DFT results

r²SCAN+D3(BJ) run on ordered GaP0.75As0.25 in P-4m2, No. 115, -2.4% biaxial strain in the (001) plane finished: volume = 20 Å³ per atom
rVV10 run on SbNbS4 in P-6m2, No. 187 finished: density = 4.350 g/cm³, mean distance to the nearest neighbour = 2.607 Å, lattice constant a = 3.502 Å, lattice constant c = 12.32 Å, mean distance from the S site to its 3 nearest neighbours = 2.607 Å
r2SCAN run on MnTiO3 in R3c, at 2 GPa (remark: doubtful) finished: hole mass (harmonic mean over directions) = 4.649 m_e
vdW-DF2 run on Sr2Cu2SiGe in Pmm2 finished: volume = 25 Å³ per atom
r2SCAN run on ordered Ti0.5Zr0.5O2 in Pmmn, No. 59 (remark: doubtful: it includes the strain energy of another functional's geometry) finished: formation energy = -3.4 eV per atom; vs measured: Ti0.5Zr0.5O2 (alloy, Pbcn): formation enthalpy = -3.497 eV/atom (298 K, oxide-melt solution calorimetry)
PBEsol run on Ta2O5 in Cm, No. 8, +1.5% shear strain between [001] and [010] finished: hole mass (harmonic mean over directions) = 2.113 m_e, energy relative to the unstrained cell = 0.539 meV/atom, shear stress = 0.928 GPa
PBE run on SbNi2AlO6 in R3, No. 146, +2% biaxial strain in the (0001) plane finished: electron effective mass = 0.35 electron masses
PBE run on zinc-blende CdS, -0.75% biaxial strain in the (111) plane (remark: doubtful) finished: static dielectric constant = 10; vs measured: unstrained CdS (P63mc): static permittivity = 9.02 (300 K, for shear acoustic mode)